First-principles data

GeSnS4 (I-4)
functional: PBEsol
hole eff. mass (directional harmonic avg.): 0.568 m_0
Hill-averaged shear modulus GH: 10.15 GPa
Hill-averaged Young's modulus: 25.35 GPa
C11: 31.14 GPa
C12: 0.16 GPa

CaZn3O4 (Amm2), ε_biax = +1% in the (010) plane
functional: HSE06@PBE
calculated E_gap: 2.80 eV

NbMn3P4O16 (Pm)
functional: PBE+U
lattice parameter along the a axis: 5.060 angstrom
b: 6.125 angstrom
unit-cell parameter c: 10.13 angstrom
conventional-cell β: 91.30 degrees

In2Ga2N3As (P3m1), at 1 GPa
functional: PBE+D3(BJ)
remark: doubtful: the k-mesh, or the interpolation on it, may be too coarse
D(E) averaged from about 0.2 eV below to about 0.2 eV above EF: 0.213 states/eV per atom

PbSi2C2Sn (P3m1)
functional: SevenNet-l3i5 (machine-learned potential)
C44: 3.20 GPa

Na2ScBiSb (P4/nmm), external pressure of 1.5 GPa
functional: PBEsol
volume strain εV: -5.691 %

MnGa4 (Im-3m), +3% uniaxial strain along [111]
functional: PBE
D(E) averaged from about 0.4 eV below to about 0.4 eV above EF: 0.356 states/eV per atom
max. atomic spin moment ms: 1.259 μ_B
strain energy: 6.761 meV/atom
uniaxial stress (tension positive): 4.110 GPa
observed: unstrained MnGa4 (cubic PtHg4 type, Im-3m): ordered moment 0.8 μB (for Mn, 1.5 K, neutron powder diffraction)

B1 SrO
functional: PET-MAD-S 1.6 (machine-learned potential)
V/N: 17.2 Å³ per atom
observed: volume 17.01 Å³/atom (diffraction)